Computed values

We ran hybrid DFT (HSE06) on AlGaSeSTe (space group Cc) and found that its volume is 28 Å³/atom.

When CMoW (space group #164) is calculated with MACE-MPA-0 (machine-learned potential), the volume is 13 Å³/atom.

We ran DFT (r2SCAN) on Al<sub>2</sub>Ga<sub>2</sub>LaY (space group #164) and found that its volume is 23 Å³/atom.

When C<sub>2</sub>Hf<sub>2</sub>MoN (space group #44) is calculated with DFT (r2SCAN), the volume is 12 Å³/atom.

When HfO<sub>6</sub>SnSr<sub>2</sub> (space group #87) is calculated with SevenNet-0 (machine-learned potential), the volume is 14 Å³/atom.

When VPd3 (space group Pm-3m) is calculated with r2SCAN+rVV10, the volume is 14 Å³/atom. In the lab, VPd3 (I4/mmm) shows a volume of 14.34 Å³/atom (diffraction).

When La2Rh (space group R-3m) is calculated with PET-OMat-S (machine-learned potential), the volume is 33 Å³/atom.

We ran DFT-PBEsol on ScIrGa2 (space group P21/m) and found that its volume is 16 Å³/atom.

When GaInMo<sub>2</sub>O<sub>8</sub> (space group #5) is calculated with DFT (r2SCAN), the volume is 11 Å³/atom.

We ran DFT (r2SCAN) on Bi<sub>2</sub>Hf<sub>6</sub>Hg (space group #189) and found that its volume is 23 Å³/atom.

We ran hybrid DFT (HSE06) on Br<sub>3</sub>Ca<sub>2</sub>Cl<sub>4</sub>Cs<sub>4</sub>I (space group #38) and found that its volume is 40 Å³/atom.

We ran DFT-PBEsol on Al<sub>3</sub>AsGa<sub>3</sub>N<sub>2</sub>P<sub>3</sub> (space group #8) and found that its volume is 17 Å³/atom.